| crystal | space group | system | functional | result | lab value |
|---|---|---|---|---|---|
| NaBa2Sr2SiS4 | I-4 | - | r²SCAN | ΔE_f -1.92 eV per atom | - |
| HfBa4N4 | P-1, #2 | - | HSE06 | calculated direct gap E_g^dir 1.84 eV; calculated E_gap with SO coupling 1.82 eV | - |
| copper manganite (CuMn2O4) | P4_122, #91 | - | r2SCAN+U | ΔE_f -1.65 eV per atom | - |
| LiB2N2 | Cm, #8 | - | r2SCAN+rVV10 | net magnetization 0.00 μB/atom | - |
| Nb4W9Se26 | P-62c | (0001) surface | r2SCAN+rVV10 | work function φ 5.57 eV | - |
| Pd2ZrSc | Fm-3m, #225 | - | r²SCAN | ΔE_f -0.74 eV per atom | - |
| Sc15MgGdBa15O40 | P1, #1 | - | r²SCAN | mean atomic volume 15.5 Å³ per atom | - |
| γ′-vanadium pentoxide | Pnma, #62 | - | HSE06 | calculated direct gap E_g^dir 3.33 eV | V2O5 (Pmmn): smallest direct gap 2.3 eV (powder, diffuse reflectance) |
| Sc4O4N | R-3m, #166 | - | r²SCAN | net magnetization 0.00 μB/atom | - |
| yttrium carbodiimide (Y2(CN2)3) | C2/m, #12 | - | HSE06 | net magnetization 0.00 μB/atom | - |
| TlAsO3 | R-3 | (0001) surface | HSE06, as a correction to r2SCAN+rVV10 | HSE06 ionization potential 5.34 eV; E_vac − E_C (HSE06) 1.94 eV | - |
| YLiGeSe4 | Pnma, #62 | - | HSE06 | calculated direct gap E_g^dir 2.02 eV; calculated E_gap with SO coupling 1.88 eV | - |
| Pd2Li3H3 | I4/mmm, #139 | - | r²SCAN | mean atomic volume 9.9 Å³ per atom | - |
| β-Mg3As2 | P-3m1 | interstitial H | the study of a defect (r2SCAN+rVV10, against HSE06's band edges) | defect formation energy for a midgap Fermi level, minimized over the allowed atomic chemical potentials 1.73 eV | - |
| InZn3NaTe5 | P2_13, #198 | - | r2SCAN+rVV10 | mean atomic volume 29.3 Å³ per atom | - |
| AuCu4Th | F-43m, #216 | (111) facet | r²SCAN | surface energy 1.57 J/m² | - |